Calculated properties

- In2Ga3N5 (R3m): MACE-MPA-0 (machine-learned potential) volume 13.4 Å³ per atom
- CSi11 (P3m1): DFT-PBEsol volume 18.4 Å³ per atom
- zinc-blende CdTe, (110) plane strained biaxially by +1%, remaining dimensions unchanged: DFT-PBE lowest optical phonon at the zone centre (negative if imaginary) 130.0 cm⁻¹
- SnSi2 (Cm): DFT (LDA) volume 23.6 Å³ per atom
- orthorhombic BaCr<sub>2</sub>Nb<sub>2</sub>O<sub>9</sub> (Cmc2<sub>1</sub>, #36): PBE+U volume 13.8 Å³ per atom
- monoclinic ordered WS<sub>0.75</sub>Se<sub>0.5</sub>Te<sub>0.75</sub> (Pm, #6): rev-vdW-DF2 volume 22.8 Å³ per atom
- tetragonal Ti<sub>4</sub>CN (I-4m2, #119), +0.5% equibiaxial strain in (001): optB88-vdW calculated band gap 0.00 eV
- tetragonal ordered Sn<sub>0.5</sub>Ge<sub>0.5</sub>O<sub>2</sub> (I4<sub>1</sub>md, #109): DFT-r2SCAN hole mass (harmonic mean over directions) 1.411 m_e
- nickeline (NiAs) (P6<sub>3</sub>/mmc, #194), external pressure of 10 GPa: DFT-PBEsol change in volume -5.481 %
- hexagonal NbMoN<sub>2</sub> (P-6, #174): SevenNet-l3i5 (machine-learned potential) formation energy -0.74 eV per atom
- tetragonal SrMnPb<sub>2</sub> (I4/mmm, #139): PET-OMat-S (machine-learned potential) (remark: not the ground state; without LO-TO splitting) highest zone-center phonon 170 cm⁻¹
- GdNb2Fe10 (Immm): PBE+U formation energy -0.01 eV per atom
- monoclinic Ti<sub>2</sub>IrPdSi<sub>4</sub> (Pm, #6), -1.5% uniaxial strain parallel to [010]: PET-OMat-S (machine-learned potential) energy relative to the unstrained cell 0.920 meV/atom, uniaxial stress, positive in tension -1.383 GPa
- rhombohedral CdI<sub>2</sub> (R-3m, #166): PBE+D3(BJ) volume 35.6 Å³ per atom; vs experiment: CdI2 (P3m1): volume 35.47 Å³/atom (diffraction)
- tetragonal ordered Cd<sub>0.5</sub>Zn<sub>0.5</sub>Se (P-4m2, #115), +3% equibiaxial strain in (001): DFT (LDA) electron effective mass 0.05 electron masses
- In2B3N5 (C2): PET-MAD-S 1.6 (machine-learned potential) lowest optical phonon at the zone centre (negative if imaginary) 101.6 cm⁻¹
- cubic ordered K<sub>0.5</sub>Na<sub>0.5</sub>ZnF<sub>3</sub> (Fm-3m, #225), +1.5% uniaxial strain parallel to [001]: LAK (remark: doubtful) hole mass (harmonic mean over directions) 1.156 m_e
- Rh (Fm-3m), at 5 GPa: DFT-r2SCAN density of states within about 0.2 eV of the Fermi level 1.242 states/eV per atom, mean Fermi velocity 6.399 10⁵ m/s
- C11b NbSi<sub>2</sub>: DFT-PBEsol lowest optical phonon at the zone centre (negative if imaginary) 268.6 cm⁻¹
- tetragonal ordered Hf<sub>0.25</sub>Zr<sub>0.75</sub>O<sub>2</sub> (P-4m2, #115), (001) plane strained biaxially by +1.6%, remaining dimensions unchanged: DFT-PBE electron effective mass 0.84 electron masses
- tetragonal Al<sub>5</sub>InN<sub>6</sub> (P4/mmm, #123): BLYP electron effective mass 0.47 electron masses
- hexagonal TaSnS<sub>2</sub> (P6<sub>3</sub>/mmc, #194), +2% equibiaxial strain in (0001): revTPSS density of states within about 0.2 eV of the Fermi level 0.304 states/eV per atom
- 2H-WS<sub>2</sub>: PET-MAD-S 1.6 (machine-learned potential) (remark: doubtful: it includes the strain energy of another functional's geometry) energy relative to the R-3m structure -282.0 meV/atom
- cubic ordered Mg<sub>0.5</sub>Zn<sub>0.5</sub>Al<sub>2</sub>O<sub>4</sub> (F-43m, #216), +0.75% equibiaxial strain in (001): rigid-ion Morse (force field) volume 9.4 Å³ per atom
- monoclinic RuCuAl<sub>4</sub> (P2<sub>1</sub>/m, #11), -1.5% uniaxial strain parallel to [001]: DFT-PBEsol density of states within about 0.4 eV of the Fermi level 0.406 states/eV per atom, energy relative to the unstrained cell 1.397 meV/atom
- tetragonal SrAl<sub>2</sub>PbO<sub>6</sub> (P4/mmm, #123): PET-OMAD-S (machine-learned potential) volume 10.7 Å³ per atom
- cubic LiV<sub>2</sub>O<sub>4</sub> (Fd-3m, #227), relaxed from Imma: DFT-PBE density of states within about 0.4 eV of the Fermi level 0.633 states/eV per atom, spin polarisation near the Fermi level 74.93 %, largest spin moment on one atom 1.312 μB, energy relative to the P21/m structure -48.60 meV/atom
- orthorhombic InTaO<sub>4</sub> (Cmmm, #65), (100) plane strained biaxially by +2%, remaining dimensions unchanged: DFT-PBE (remark: without LO-TO splitting) highest zone-center phonon 741 cm⁻¹; vs experiment: unstrained InTaO4 (P2/c): highest zone-centre phonon 829 cm⁻¹ (powder, Raman scattering)
- zinc-blende InP (F-43m): r2SCAN+rVV10 calculated band gap 1.09 eV; vs experiment: band gap 1.3 eV (300 K)
- orthorhombic VNbO<sub>4</sub> (Cmmm, #65): DFT-r2SCAN density of states within about 0.2 eV of the Fermi level 0.406 states/eV per atom, spin polarisation near the Fermi level 82.61 %, largest spin moment on one atom 1.628 μB
- B2 YRh, -0.75% uniaxial strain parallel to [001]: PET-OMAD-S (machine-learned potential) energy relative to the unstrained cell 0.240 meV/atom, uniaxial stress, positive in tension -0.516 GPa
- orthorhombic BaAl<sub>2</sub>HfO<sub>6</sub> (Imm2, #44): DFT-PBE calculated smallest direct gap 3.896 eV